Calculated properties

As1 In2 P1 [P$\bar{4}$m2]
functional: DFT-PBE
V/N: 27.8 Å3/atom

2H-Si, under biaxial strain of -1.5% in the (0001) plane
functional: DFT-r2SCAN
V/N: 19.6 Å3/atom
experiment: unstrained Si (Fd-3m): volume 20.02 Å³/atom (298 K, diffraction)

Ag2InGaS4 [I-4], -2.4% uniaxial strain along [001]
functional: PET-OMat-S (machine-learned potential)
V/N: 23.5 Å3/atom

SnSiS4 [F-43m]
functional: revPBE
V/N: 54.8 Å3/atom

Bi2 Sb2 Se3 Te3 [R3m], -1% [11$\bar{2}$0] uniaxial strain
functional: PET-OMAD-S+D3(BJ) (machine-learned potential)
V/N: 28.0 Å3/atom

Al2 F8 K1 Tl1 [Cmmm]
functional: PET-MAD-S 1.6+D3(BJ) (machine-learned potential)
V/N: 13.2 Å3/atom

cotunnite (PbCl2) [Pnma], +0.75% biaxial strain in the (010) plane
functional: PET-MAD-S 1.6 (machine-learned potential)
V/N: 27.1 Å3/atom
experiment: unstrained PbCl2 (Pnma): volume 25.91 Å³/atom (diffraction)

As2 Pd1 [Pa$\bar{3}$]
functional: DFT-PBE
V/N: 18.7 Å3/atom
experiment: volume 17.81 Å³/atom (diffraction)

Mn3 N1 Ni1 [P$\bar{4}$m2]
functional: DFT-PBE
V/N: 11.2 Å3/atom
experiment: Mn3 N1 Ni1 (Pm-3m): volume 11.74 Å³/atom (diffraction)

S1 Se2 Te1 Zn4 [I$\bar{4}$], +0.75% [100] uniaxial strain
functional: PET-OMAD-S (machine-learned potential)
V/N: 22.9 Å3/atom

Fe1 Se1 [P6$_{3}$/mmc]
functional: PET-OMat-S (machine-learned potential)
V/N: 16.7 Å3/atom
experiment: volume 17.02 Å³/atom (diffraction)

C6 Cd1 [P6/mmm]
functional: PET-OMat-S (machine-learned potential)
V/N: 18.8 Å3/atom

BaSrTi2O6 [P4/mmm], +2.4% uniaxial strain along [100]
functional: DFT-PBEsol
V/N: 12.3 Å3/atom

Hf2TiS6 [P-3m1]
functional: PBE+D3(BJ)
V/N: 20.4 Å3/atom

Ge3 Nb1 O8 [P$\bar{4}$m2]
functional: DFT-PBEsol
V/N: 10.1 Å3/atom

Cu1 In1 Ir4 O8 [F$\bar{4}$3m]
functional: SevenNet-0 (machine-learned potential)
V/N: 12.4 Å3/atom

Al2 O6 Pb1 Zr1 [P$\bar{3}$m1]
functional: SevenNet-l3i5 (machine-learned potential)
V/N: 12.6 Å3/atom

Al1 Ga1 S3 [Imma]
functional: optB88-vdW
V/N: 18.6 Å3/atom

Ag1 Au3 Sn4 [R3], under biaxial strain of +1% in the (0001) plane
functional: PET-OMAD-S (machine-learned potential)
V/N: 21.2 Å3/atom

TiO2 [P3221]
functional: DFT-PBE
V/N: 20.2 Å3/atom
experiment: TiO2 (P42/mnm): volume 10.41 Å³/atom (diffraction)

Al1 Ga1 P2 [P3m1], at p = 0.5 GPa
functional: SevenNet-l3i5 (machine-learned potential)
V/N: 20.7 Å3/atom

Bi2 K4 Zn1 [C222$_{1}$]
functional: WC
V/N: 39.5 Å3/atom
experiment: volume 40.82 Å³/atom (293 K, diffraction)

Ba1 Mn1 Sb2 [I4/mmm], under biaxial strain of +1% in the (001) plane
functional: DFT-PBE
V/N: 30.9 Å3/atom
experiment: unstrained Ba1 Mn1 Sb2 (I4/mmm): volume 31.22 Å³/atom (diffraction)

Ge1 Li6 Ni6 Sn1 Zn2 [Fmm2]
functional: DFT-PBE
V/N: 12.6 Å3/atom